Calculated properties

[DFT (PBEsol)] Al1 As1 Ga1 N1 (P3m1): volumetric mass density = 4.738 g/cc, average nearest-neighbor distance = 2.072 Å, length of lattice vector a = 3.540 Å, unit-cell parameter c = 11.99 Å, mean first-shell distance at the Al site = 2.039 Å
[DFT (PBE)] TiTaRu2 (Fm-3m), at 6 GPa: lowest Γ-point phonon frequency excluding acoustic modes (imaginary reported as negative) = 169.1 cm^-1
[r2SCAN+rVV10] delta′-Ti2N (I41/amd): density of states within about 0.2 eV of the Fermi energy = 0.431 states/eV per atom
[DFT-LDA] Ga2 N1 P1 (P-6m2) (remark: doubtful: it relaxed to a cell whose proportions differ from the given one's by over 8%): atomic volume = 16.6 Å3/atom
[GFN1-xTB (tight binding)] BC8 germanium: atomic volume = 22.6 Å3/atom [experiment: Ge (Fd-3m): volume 22.63 Å³/atom (298 K, diffraction)]
[DFT (PBE)] Ni3 O6 W1 (R3) (remark: doubtful): effective mass of electrons = 2.70 m_e
[DFT (PBE)] Hf2NbN3 (Immm): atomic volume = 11.4 Å3/atom
[LAK] Al3B5N8 (C2), +3% biaxial strain in the (100) plane: computed VBM–CBM gap = 3.68 eV